| Compound | Symmetry | Method | Result | lab value |
|---|---|---|---|---|
| Fr2WF6 | I4/mmm, No. 139 | r²SCAN+U shifted to the HSE06 gap | long-wavelength refractive index 1.56; ε∞ 2.44; index of refraction n for 589 nm light 1.58; static electronic birefringence 0.013; refractive-index anisotropy at 589 nm 0.015; direct absorption onset at α = 1 μm⁻¹ 6.54 eV | - |
| Ca3Si2O7 | P21/c, No. 14 | r²SCAN shifted to the HSE06 gap | long-wavelength refractive index 1.65; ε∞ 2.73; index of refraction n for 589 nm light 1.67; static electronic birefringence 0.013; refractive-index anisotropy at 589 nm 0.013; Abbe number Vd 63 | refractive index 1.644 (rankinite, at 589 nm, biaxial crystal), size of the birefringence 0.009 (rankinite, single crystal, at 589 nm) |
| ScI2Br | Immm, No. 71 | r²SCAN+rVV10 shifted to the HSE06 gap | long-wavelength refractive index 2.21; ε∞ 4.90; index of refraction n for 589 nm light 2.38; static electronic birefringence 0.137; refractive-index anisotropy at 589 nm 0.196; direct absorption onset at α = 1 μm⁻¹ 2.96 eV | - |
| Ac6PuO12 | R-3 | r²SCAN shifted to the HSE06 gap | long-wavelength refractive index 1.99; ε∞ 3.95; index of refraction n for 589 nm light 2.04; static electronic birefringence 0.035; refractive-index anisotropy at 589 nm 0.041; direct absorption onset at α = 1 μm⁻¹ 3.37 eV | - |
| C14H14O4 | P21, No. 4 | r²SCAN+rVV10 shifted to the HSE06 gap | long-wavelength refractive index 1.68; ε∞ 2.82; index of refraction n for 589 nm light 1.70; static electronic birefringence 0.151; refractive-index anisotropy at 589 nm 0.164; Abbe number Vd 40 | - |
| Cs3TlW2S8 | P-3m1 | r²SCAN+rVV10 shifted to the HSE06 gap | long-wavelength refractive index 2.31; ε∞ 5.33; index of refraction n for 589 nm light 2.58; static electronic birefringence 0.006; refractive-index anisotropy at 589 nm 0.058; direct absorption onset at α = 1 μm⁻¹ 2.73 eV | - |
| Li6Ir2O7 | P-1, No. 2 | r²SCAN shifted to the HSE06 gap | long-wavelength refractive index 2.52; ε∞ 6.35; index of refraction n for 589 nm light 2.23; static electronic birefringence 0.778; refractive-index anisotropy at 589 nm 0.782; direct absorption onset at α = 1 μm⁻¹ 1.45 eV | - |
| Sr3CaMn3TiO12 | Pma2, No. 28 | r²SCAN+U shifted to the HSE06 gap | long-wavelength refractive index 2.50; ε∞ 6.23; index of refraction n for 589 nm light 2.81; static electronic birefringence 0.037; refractive-index anisotropy at 589 nm 0.106; direct absorption onset at α = 1 μm⁻¹ 2.32 eV | - |
| BaSbF6 | C2/m, No. 12 | r²SCAN shifted to the HSE06 gap | long-wavelength refractive index 1.57; ε∞ 2.46; index of refraction n for 589 nm light 1.09; static electronic birefringence 0.005; refractive-index anisotropy at 589 nm 0.014; direct absorption onset at α = 1 μm⁻¹ 1.67 eV | - |
| CsPu2Br6 | C2/m, No. 12 | r²SCAN+rVV10 shifted to the HSE06 gap | long-wavelength refractive index 2.39; ε∞ 5.71; index of refraction n for 589 nm light 1.83; static electronic birefringence 1.362; refractive-index anisotropy at 589 nm 0.203; direct absorption onset at α = 1 μm⁻¹ 0.57 eV | - |
| NbV3O10 | P-4m2, No. 115 | r²SCAN+rVV10 shifted to the HSE06 gap | long-wavelength refractive index 2.27; ε∞ 5.16; index of refraction n for 589 nm light 2.39; static electronic birefringence 0.172; refractive-index anisotropy at 589 nm 0.234; direct absorption onset at α = 1 μm⁻¹ 3.08 eV | - |
| bixbyite Yb2O3 | - | r²SCAN shifted to the HSE06 gap | long-wavelength refractive index 1.87; ε∞ 3.48; index of refraction n for 589 nm light 1.89; Abbe number Vd 45; direct absorption onset at α = 1 μm⁻¹ 4.64 eV; theoretical onset energy in excess of the band gap Eg 0.03 eV | refractive index 1.947 (single crystal, at 589.3 nm, small-prism refractometry); Yb2O3 (Ia-3): electronic permittivity 3.62 (optical region, evaporated thin film) |
| Ho(OH)2Cl | P21/m, No. 11 | r²SCAN+rVV10 shifted to the HSE06 gap | long-wavelength refractive index 1.81; ε∞ 3.27; index of refraction n for 589 nm light 1.83; static electronic birefringence 0.062; refractive-index anisotropy at 589 nm 0.064; Abbe number Vd 55 | - |
| Li3CrU2S6 | P-1, No. 2 | r²SCAN shifted to the HSE06 gap | long-wavelength refractive index 3.23; ε∞ 10.5; index of refraction n for 589 nm light 2.14; static electronic birefringence 1.398; refractive-index anisotropy at 589 nm 0.829; direct absorption onset at α = 1 μm⁻¹ 0.91 eV | - |
| CaFeF4 | C2/c, No. 15 | r²SCAN+U shifted to the HSE06 gap | long-wavelength refractive index 1.51; ε∞ 2.27; index of refraction n for 589 nm light 1.52; static electronic birefringence 0.015; refractive-index anisotropy at 589 nm 0.016; Abbe number Vd 76 | - |
| Ba2YO3F | P4/nmm, No. 129 | r²SCAN shifted to the HSE06 gap | long-wavelength refractive index 1.83; ε∞ 3.34; index of refraction n for 589 nm light 1.86; static electronic birefringence 0.020; refractive-index anisotropy at 589 nm 0.020; Abbe number Vd 41 | - |
| Zr6CI14 | Cmce, No. 64 | r²SCAN+rVV10 shifted to the HSE06 gap | long-wavelength refractive index 2.72; ε∞ 7.39; index of refraction n for 589 nm light 3.57; static electronic birefringence 0.066; refractive-index anisotropy at 589 nm 0.536; direct absorption onset at α = 1 μm⁻¹ 1.47 eV | - |
| CsIn2Br3 | Pmc21, No. 26 | r²SCAN+rVV10 shifted to the HSE06 gap | long-wavelength refractive index 2.28; ε∞ 5.19; index of refraction n for 589 nm light 2.55; static electronic birefringence 0.160; refractive-index anisotropy at 589 nm 0.329; direct absorption onset at α = 1 μm⁻¹ 2.33 eV | - |
| LiCd2(SeO3)2(OH) | P21/c | r²SCAN shifted to the HSE06 gap | long-wavelength refractive index 1.84; ε∞ 3.39; index of refraction n for 589 nm light 1.87; static electronic birefringence 0.060; refractive-index anisotropy at 589 nm 0.064; Abbe number Vd 36 | - |
| KAgBiCl5 | C2/c, No. 15 | r²SCAN shifted to the HSE06 gap with spin–orbit coupling | long-wavelength refractive index 1.95; ε∞ 3.80; index of refraction n for 589 nm light 2.05; static electronic birefringence 0.056; refractive-index anisotropy at 589 nm 0.074; Abbe number Vd 11 | - |
| Ag2TiF8 | P-3m1, No. 164 | r²SCAN shifted to the HSE06 gap | long-wavelength refractive index 2.22; ε∞ 4.94; index of refraction n for 589 nm light 2.75; static electronic birefringence 1.302; refractive-index anisotropy at 589 nm 2.267; Abbe number Vd 1.6 | - |
| RbPuSnI6 | P312, No. 149 | r²SCAN+rVV10 shifted to the HSE06 gap | long-wavelength refractive index 2.00; ε∞ 4.00; index of refraction n for 589 nm light 2.09; static electronic birefringence 0.046; refractive-index anisotropy at 589 nm 0.071; direct absorption onset at α = 1 μm⁻¹ 2.53 eV | - |
| SrCuTaS4 | P21/m | r²SCAN+rVV10 shifted to the HSE06 gap | long-wavelength refractive index 2.37; ε∞ 5.64; index of refraction n for 589 nm light 2.53; static electronic birefringence 0.277; refractive-index anisotropy at 589 nm 0.343; Abbe number Vd 10 | - |
| CsLiZnTe2 | I-4m2, No. 119 | r²SCAN shifted to the HSE06 gap with spin–orbit coupling | long-wavelength refractive index 2.38; ε∞ 5.69; index of refraction n for 589 nm light 2.60; static electronic birefringence 0.055; refractive-index anisotropy at 589 nm 0.092; direct absorption onset at α = 1 μm⁻¹ 2.33 eV | - |
| Ce2PbAt2 | P-3m1, No. 164 | r²SCAN+rVV10 shifted to the HSE06 gap | long-wavelength refractive index 3.64; ε∞ 13.2; index of refraction n for 589 nm light 2.40; static electronic birefringence 0.709; refractive-index anisotropy at 589 nm 0.635; direct absorption onset at α = 1 μm⁻¹ 0.60 eV | - |
| CsK2PtO2 | Pnnm, No. 58 | r²SCAN+rVV10 shifted to the HSE06 gap | long-wavelength refractive index 1.95; ε∞ 3.79; index of refraction n for 589 nm light 1.93; static electronic birefringence 0.094; refractive-index anisotropy at 589 nm 0.145; direct absorption onset at α = 1 μm⁻¹ 1.70 eV | - |
| beta-MnB4O7 | - | r²SCAN+U shifted to the HSE06 gap | long-wavelength refractive index 1.72; ε∞ 2.97; index of refraction n for 589 nm light 1.73; static electronic birefringence 0.028; refractive-index anisotropy at 589 nm 0.029; Abbe number Vd 93 | - |
| FrLiMgS2 | I-4m2, No. 119 | r²SCAN+rVV10 shifted to the HSE06 gap | long-wavelength refractive index 1.98; ε∞ 3.94; index of refraction n for 589 nm light 2.04; static electronic birefringence 0.007; refractive-index anisotropy at 589 nm 0.007; Abbe number Vd 24 | - |
| CeAl2CmO6 | Imm2, No. 44 | r²SCAN+U shifted to the HSE06 gap | long-wavelength refractive index 2.00; ε∞ 3.99; index of refraction n for 589 nm light 2.03; static electronic birefringence 0.029; refractive-index anisotropy at 589 nm 0.029; Abbe number Vd 51 | - |
| Na3AcNp2Te6 | C2/m, No. 12 | r²SCAN+rVV10 shifted to the HSE06 gap | long-wavelength refractive index 2.58; ε∞ 6.63; index of refraction n for 589 nm light 3.10; static electronic birefringence 0.255; refractive-index anisotropy at 589 nm 0.758; direct absorption onset at α = 1 μm⁻¹ 1.96 eV | - |
| K3Nd(PO4)2 | P21/m, No. 11 | r²SCAN shifted to the HSE06 gap | long-wavelength refractive index 1.64; ε∞ 2.71; index of refraction n for 589 nm light 1.66; static electronic birefringence 0.010; refractive-index anisotropy at 589 nm 0.011; Abbe number Vd 68 | - |
| TlIn2AcBr6 | R3, No. 146 | r²SCAN+rVV10 shifted to the HSE06 gap | long-wavelength refractive index 2.12; ε∞ 4.48; index of refraction n for 589 nm light 2.23; static electronic birefringence 0.019; refractive-index anisotropy at 589 nm 0.048; Abbe number Vd 13 | - |